DFT results

formula & symmetry & system & method & atomic volume [A^3/atom] & experimental value \\
\hline
CuBr2 & P-3m1 & - & r²SCAN+rVV10 & 23.3 & CuBr2 (C2/m): volume 25.58 Å³/atom (293 K, diffraction) \\
GaInSeTe & P4/mmm & - & r2SCAN & 25.8 & - \\
CoCrCl3Br3 & R3 & - & rev-vdW-DF2 & 23.0 & - \\
Ag3Cu3Sn2 & Pmm2 & +2% biaxial strain in the (001) plane & MACE-MPA-0 (machine-learned potential) & 17.3 & - \\
NbPbLaKO6 & F-43m & under an applied pressure of 2.5 GPa & PBEsol & 14.4 & - \\
strontium zirconium trioxide (SrZrO3) & P4/mbm & - & r2SCAN & 14.0 & SrZrO3 (Pnma): volume 13.79 Å³/atom (diffraction) \\
Ba2ZrTiO6 & P4/mmm & at 4 GPa & PET-OMAD-S (machine-learned potential) & 13.3 & - \\
VCu3SeS3 & R3m & - & SevenNet-l3i5 (machine-learned potential) & 20.4 & - \\
SrCdO2 & P4/mmm & - & rVV10 & 15.6 & - \\
Au2CuSn3 & R-3c & at 4.5 GPa & PBEsol & 20.3 & - \\
SiO2 & Pna21 & - & PBEsol & 15.2 & SiO2 (P3221): volume 12.56 Å³/atom (diffraction) \\
intermetallic PdNi3 & Cmmm & -2.4% (100) biaxial strain & MEAM (force field) & 11.8 & - \\